Compound  Symmetry  observed  Theory  Remark  Result
Ga2Te5  I4/m  -  DD-RSH-CAM with spin-orbit coupling  -  calculated excess of the least direct gap over the band gap by DD-RSH-CAM 0.04 eV
orthorhombic Ag₃PS₄  Pmn2₁, #31  volume = 21.32 Å³/atom (diffraction)  r2SCAN+rVV10  -  volume 20.9 Å³ per atom
monoclinic Ag₂Ga₂SeS₃(101) surface  C2, #5  -  r2SCAN+rVV10  -  surface energy 0.60 J/m²
orthorhombic Ni₃(PO₄)₂  Cmce, #64  -  r2SCAN+U  the magnetic order is undecided  largest atomic moment 1.72 μB; magnetisation 0.19 T; lead of parallel spins over the best other order -3 meV per magnetic atom
triclinic Ge₂SeS  P1̄, #2  -  strained cells' stresses (r2SCAN+rVV10)  -  longitudinal modulus, as AMSET was given it 58 GPa
AgAsO3  R-3  -  TASK  -  calculated excess of the least direct gap over the band gap in TASK 0.00 eV
CuAu-ordered Ga2SbAs  P-4m2  -  r2SCAN+rVV10  -  density 5.49 g/cm³; energy above competing phases 35 meV/atom; cohesive energy 3.27 eV/atom
cubic Nb-Au-Zn compound Nb₃AuZn(111) surface  P2₁3, #198  -  DFT-r2SCAN  -  surface energy 2.14 J/m²